Q: What does SevenNet-0 (machine-learned potential) give for InGa5As3Sb3 (Cm)?
A: The lowest optical phonon at the zone centre (negative if imaginary) is 46.04 cm⁻¹.

Task: estimate the DFT (PBEsol) result for ScCu2AlO4 (P312) (remark: doubtful).
Answer: mean electron mass 0.67 m_e

Task: estimate the GW (G₀W₀@PBE) result for WMoS4 (P-6m2) (+2.4% uniaxial strain along [11-20]).
Answer: calculated band gap 1.1 eV
Measurements on unstrained WMoS4 (alloy, P63/mmc) find a band gap of 1.4 eV (photoluminescence at ambient conditions).

Q: What does PBE+D3(BJ) give for Rb2AuSbI6 (P4/mmm) (remark: doubtful: it includes the strain energy of another functional's geometry)?
A: The energy of formation is -0.9 eV/atom.

Task: estimate the DFT (PBE) result for wurtzite boron monophosphide (P63mc) (-2% biaxial strain in the (0001) plane).
Answer: static permittivity 9
Experiment gives unstrained BP (phase not stated) a static permittivity of 11 (zero frequency).

Task: estimate the GFN1-xTB (tight binding) result for B2NP (R3m) (+2% biaxial strain in the (0001) plane, other dimensions held).
Answer: calculated smallest direct gap 0.949 eV

Q: What does DFT (PBE) give for InGaSeTe (P42/mcm)?
A: The volume is 29 Å³/atom.

Q: What does r2SCAN meta-GGA give for MnCo4Ni3 (P-4m2)?
A: The net moment is 1.6 μB/atom.